| Formula | Symmetry | Case | Theory | Remark | Result | observed |
|---|---|---|---|---|---|---|
| SnMg2SiN4 | I-42m, tetragonal | external pressure of 3 GPa | TPSS | - | calculated band gap 1.37 eV | - |
| SnCoMnHf | F-43m, cubic | - | r2SCAN+rVV10 | - | calculated minimum direct band gap 0.383 eV | - |
| Bi5Ir2O12 | C2/m, monoclinic | - | MACE-MPA-0 (machine-learned potential) | without LO-TO splitting | highest Γ-point phonon frequency 498 cm⁻¹ | - |
| C16H10ZnN4O2 | P-1 | - | DFT-LDA | doubtful | electron effective mass m* 4.50 m0 | - |
| Sn3VS7Se | P3m1, trigonal | - | sX-LDA | - | magnetic moment per atom 0.08 μ_B/atom | - |
| LiS2 | Pa-3, cubic | - | DFT (PBEsol) | - | electronic DOS in a window of about ±0.4 eV centered on the Fermi energy 0.849 states/eV per atom | - |
| Hg2Mg3SeTe4 | R3m, rhombohedral | -1% (0001) biaxial strain | hybrid DFT (HSE06) | - | lattice parameter a 4.494 Å; cell parameter along the c axis 55.75 Å; ρ 5.433 g/cc; average nearest-neighbour interatomic distance 2.749 Å; shortest Mg nearest-neighbour distance 2.669 Å; maximum first-shell bond length around magnesium 2.807 Å | - |
| Y2LaCaTe4 | P2/m, monoclinic | [001] axis strained uniaxially by +0.8% | DFT (PBEsol) | - | electronic DOS in a window of about ±0.2 eV centered on the Fermi energy 0.524 states/eV per atom; strain energy per atom 0.249 meV per atom; stress along the uniaxial loading direction (positive for tension) 0.339 GPa | - |
| C5H4N2O2 | P2_1/m, monoclinic | external pressure of 2 GPa | HSE06+D3(BJ) | - | volume per atom 8.8 Å³/atom | C5H4N2O2 (P21/m) at ambient pressure: volume = 10.17 Å³/atom (293 K, diffraction) |
| FeMgLiO3 | Imm2, orthorhombic | [001] axis strained uniaxially by -0.75% | PBEsol+DMFT | - | calculated band gap 3.68 eV | - |
| C7H8N4Te | P21 | -2% biaxial strain in the (010) plane | HISS | - | calculated band gap 2.63 eV | - |
| C8H6N2O2S4 | P-1, triclinic | external pressure of 4 GPa | HSE06+D3 | doubtful: two programs disagree under rVV10 | lattice parameter b 5.390 Å | C8H6N2O2S4 (P-1): a = 4.733, b = 5.627, c = 10.879 Å (single crystal, 298 K, single-crystal X-ray diffraction, on the paper's own axes) |